Computed values

Compound	Symmetry	System	Method	Remark	Result	experimental value
T-phase BFO	-	2 GPa	rev-vdW-DF2	-	lattice constant a 3.704 Å; lattice constant c 4.669 Å; density 8.111 g/cm³; mean distance to the nearest neighbour 1.991 Å	BiFeO3 (R3c) at ambient pressure: density 8.31 g/cm³ (polycrystal, pycnometer)
WMoS4	R3m	-	PBE+D3(BJ)	-	lattice constant a 3.155 Å; lattice constant c 36.07 Å; density 6.539 g/cm³; mean distance to the nearest neighbour 2.403 Å; shortest distance from W to its first shell of neighbours 2.407 Å; longest distance from W to its first shell of neighbours 2.407 Å	-
MoAsI	Pnma	6 GPa	PBE+D3(BJ)	-	lattice constant a 6.187 Å; lattice constant b 3.336 Å; lattice constant c 11.92 Å; density 8.043 g/cm³; mean distance to the nearest neighbour 2.602 Å; shortest distance from Mo to its first shell of neighbours 2.553 Å	-
TiHf3C3N	R3m	-	DFT-PBEsol	-	lattice constant a 3.196 Å; lattice constant c 31.17 Å; density 11.44 g/cm³; mean distance to the nearest neighbour 2.234 Å; shortest distance from N to its first shell of neighbours 2.238 Å; longest distance from N to its first shell of neighbours 2.257 Å	-
Fe2Pb2O7	Ima2	-	PBE+U	-	lattice constant a 10.55 Å; lattice constant b 7.717 Å; lattice constant c 6.920 Å	-
La4ZrSi2O12	R-3	-	DFT (r2SCAN)	-	lattice constant a 5.419 Å; lattice constant c 26.50 Å; density 6.616 g/cm³; mean distance to the nearest neighbour 1.961 Å; shortest distance from Si to its first shell of neighbours 1.755 Å; longest distance from Si to its first shell of neighbours 1.870 Å	-
GaB5N4As2	P3m1	-	rev-vdW-DF2	-	lattice constant a 2.577 Å; lattice constant c 23.88 Å; density 3.985 g/cm³; mean distance to the nearest neighbour 1.754 Å; shortest distance from As to its first shell of neighbours 2.245 Å; longest distance from As to its first shell of neighbours 2.577 Å	-
Pb3VO4F3	R3	-	PBE+U	-	lattice constant a 12.83 Å; lattice constant c 4.835 Å	-
AlB7N8	Cmm2	-	PBE+D3(BJ)	-	lattice constant a 5.189 Å; lattice constant b 12.73 Å; lattice constant c 4.480 Å; density 2.410 g/cm³; mean distance to the nearest neighbour 1.471 Å	-
Mg4Zn4S5Se3	R3m	under biaxial strain of -1% in the (0001) plane	DFT-PBEsol	-	lattice constant a 3.913 Å; lattice constant c 78.78 Å; density 3.604 g/cm³; mean distance to the nearest neighbour 2.385 Å; shortest distance from S to its first shell of neighbours 2.313 Å; longest distance from S to its first shell of neighbours 2.447 Å	-
LiBr (lithium bromide)	P6_3/mmc	-	DFT-PBE	-	lattice constant a 3.860 Å; lattice constant c 6.454 Å; density 3.463 g/cm³; mean distance to the nearest neighbour 2.752 Å; shortest distance from Li to its first shell of neighbours 2.752 Å; longest distance from Li to its first shell of neighbours 2.752 Å	LiBr (phase not stated): density 3.464 g/cm³ (298 K, cubic)
SnSi2O6	C2	under biaxial strain of -2.4% in the (001) plane	DFT-PBE	-	lattice constant a 9.131 Å; lattice constant b 4.841 Å; lattice constant c 5.823 Å; density 3.495 g/cm³; mean distance to the nearest neighbour 1.675 Å; shortest distance from O to its first shell of neighbours 1.637 Å	-
CoNi2Cu2	R-3m	-	DFT-PBEsol	-	lattice constant a 2.471 Å; lattice constant c 30.43 Å; density 9.394 g/cm³; mean distance to the nearest neighbour 2.448 Å; shortest distance from Co to its first shell of neighbours 2.433 Å; longest distance from Co to its first shell of neighbours 2.471 Å	-
VOCl (vanadium(III) oxide chloride)	-	nanosheet	DFT-PBEsol	-	lattice constant a 3.274 Å; lattice constant b 3.830 Å; mean distance to the nearest neighbour 2.078 Å; height between the outermost atoms 4.958 Å	-
alpha-magnesium dichloride	R-3m	4 GPa	PBE+D3(BJ)	-	lattice constant a 3.524 Å; lattice constant c 16.37 Å; density 2.693 g/cm³; mean distance to the nearest neighbour 2.456 Å; shortest distance from Cl to its first shell of neighbours 2.456 Å; longest distance from Cl to its first shell of neighbours 2.456 Å	MgCl2 (chloromagnesite, R-3m) at ambient pressure: a = 3.632, c = 17.795 Å (298 K, X-ray diffraction); MgCl2 (hexagonal, R-3m) at ambient pressure: density 2.325 g/cm³ (observed)
clinopyroxene-type lithium metavanadate	-	[001] axis strained uniaxially by -1.5%	DFT-PBEsol	-	lattice constant a 10.26 Å; lattice constant b 8.372 Å; lattice constant c 5.738 Å; density 3.066 g/cm³; mean distance to the nearest neighbour 1.739 Å; shortest distance from Li to its first shell of neighbours 1.976 Å	LiVO3 (C2/c): a = 10.155, b = 8.421, c = 5.881 Å (powder XRD, on the paper's own axes); unstrained LiVO3 (monoclinic, C2/c): density 3.0005 g/cm³
Mo3ReS8	Pmm2	under biaxial strain of -0.8% in the (010) plane	r2SCAN+D3(BJ)	-	lattice constant a 3.138 Å; lattice constant b 12.33 Å; lattice constant c 5.457 Å; density 5.744 g/cm³; mean distance to the nearest neighbour 2.387 Å; shortest distance from Re to its first shell of neighbours 2.361 Å	-
Nb2VN3	P-6m2	under biaxial strain of +3.6% in the (0001) plane	DFT (r2SCAN)	-	lattice constant a 2.997 Å; lattice constant c 16.61 Å; density 7.165 g/cm³; mean distance to the nearest neighbour 2.207 Å; shortest distance from Nb to its first shell of neighbours 2.231 Å; longest distance from Nb to its first shell of neighbours 2.252 Å	-
HfGeSi4N8	Pm	under biaxial strain of +1.2% in the (001) plane	DFT-PBEsol	-	lattice constant a 7.897 Å; lattice constant b 3.052 Å; lattice constant c 7.814 Å; density 4.748 g/cm³; mean distance to the nearest neighbour 1.766 Å; shortest distance from Hf to its first shell of neighbours 1.949 Å	-
Cd2SSe	P-4m2	-	DFT-PBE	-	lattice constant a 4.277 Å; lattice constant c 6.049 Å; density 5.039 g/cm³; mean distance to the nearest neighbour 2.599 Å; shortest distance from Cd to its first shell of neighbours 2.578 Å; longest distance from Cd to its first shell of neighbours 2.662 Å	-
β-quartz silicon dioxide	-	[1-100] axis strained uniaxially by +1.5%	DFT-PBEsol	-	lattice constant a 5.141 Å; lattice constant c 5.522 Å; density 2.388 g/cm³; mean distance to the nearest neighbour 1.618 Å; shortest distance from Si to its first shell of neighbours 1.617 Å; longest distance from Si to its first shell of neighbours 1.620 Å	unstrained SiO2 (β-quartz, P6222): density 2533 kg/m³ (high-temperature phase); unstrained SiO2 (β-quartz, P6422): a = 4.99, c = 5.45 Å (high-temperature form)
Mn9InGa2	P-62m	-	DFT-PBEsol	doubtful	lattice constant a 4.505 Å; lattice constant c 8.082 Å; density 8.750 g/cm³; mean distance to the nearest neighbour 2.446 Å; shortest distance from In to its first shell of neighbours 2.601 Å; longest distance from In to its first shell of neighbours 2.654 Å	-
Pb2HfZrO6	I4mm	under biaxial strain of -2% in the (110) plane	DFT (r2SCAN)	-	lattice constant a 5.816 Å; lattice constant c 8.283 Å; density 9.253 g/cm³; mean distance to the nearest neighbour 2.124 Å; shortest distance from Hf to its first shell of neighbours 1.966 Å; longest distance from Hf to its first shell of neighbours 2.154 Å	-
SrCu2O2	I4_1/amd	-	DFT-PBE	-	lattice constant a 5.552 Å; lattice constant c 9.862 Å; density 5.391 g/cm³; mean distance to the nearest neighbour 1.979 Å; shortest distance from Cu to its first shell of neighbours 1.857 Å; longest distance from Cu to its first shell of neighbours 1.857 Å	a = 5.48, c = 9.82 Å, density 5.51 g/cm³ (single crystal, direct density measurement)
SrAg2	Imma	under biaxial strain of +2% in the (001) plane	DFT-PBE	-	lattice constant a 4.945 Å; lattice constant b 7.926 Å; lattice constant c 8.237 Å; density 6.241 g/cm³; mean distance to the nearest neighbour 3.020 Å; shortest distance from Sr to its first shell of neighbours 3.380 Å	SrAg2 (Imma): a = 4.817, b = 7.71, c = 8.263 Å (diffraction, on the paper's own axes)
HfWO5	I4mm	8 GPa	DFT-PBE	-	lattice constant a 5.299 Å; lattice constant c 9.166 Å; density 5.708 g/cm³; mean distance to the nearest neighbour 1.849 Å; mean distance from the Hf site to its 5 nearest neighbours 1.978 Å	-
ZnO (zinc(II) oxide)	-	[0001] axis strained uniaxially by -1.2%	DFT-PBE	-	lattice constant a 3.300 Å; lattice constant c 5.242 Å; density 5.468 g/cm³; mean distance to the nearest neighbour 2.001 Å; shortest distance from O to its first shell of neighbours 2.001 Å; longest distance from O to its first shell of neighbours 2.008 Å	unstrained ZnO (P63mc): density 5.606 g/cm³ (bulk); unstrained ZnO (wurtzite, P63mc): a = 3.249, c = 5.207 Å (298 K, natural zincite)
Hf2ZrO6	P-3m1	-	DFT-PBE	-	lattice constant a 3.604 Å; lattice constant c 8.830 Å; density 9.095 g/cm³; mean distance to the nearest neighbour 2.206 Å	-
PtPd2Ni3Si3	Pm	under biaxial strain of -1% in the (001) plane	DFT-PBE	-	lattice constant a 6.223 Å; lattice constant b 3.365 Å; lattice constant c 6.339 Å; density 9.420 g/cm³; mean distance to the nearest neighbour 2.348 Å; shortest distance from Pd to its first shell of neighbours 2.312 Å	-
W2Te3S	-	nanosheet	DFT-PBEsol	-	lattice constant a 3.399 Å; lattice constant b 5.868 Å; mean distance to the nearest neighbour 2.552 Å; height between the outermost atoms 3.754 Å; shortest distance from W to its first shell of neighbours 2.393 Å; longest distance from W to its first shell of neighbours 2.723 Å	-
Hf3Ti2CN4	R3m	-	DFT-PBE	-	lattice constant a 3.169 Å; lattice constant c 38.27 Å; density 10.47 g/cm³; mean distance to the nearest neighbour 2.215 Å	-
Cd2Zn6S7Se	Cm	+0.75% biaxial strain in the (010) plane	DFT-PBEsol	-	lattice constant a 26.75 Å; lattice constant b 3.855 Å; lattice constant c 6.773 Å; density 4.524 g/cm³; mean distance to the nearest neighbour 2.360 Å; shortest distance from S to its first shell of neighbours 2.316 Å	-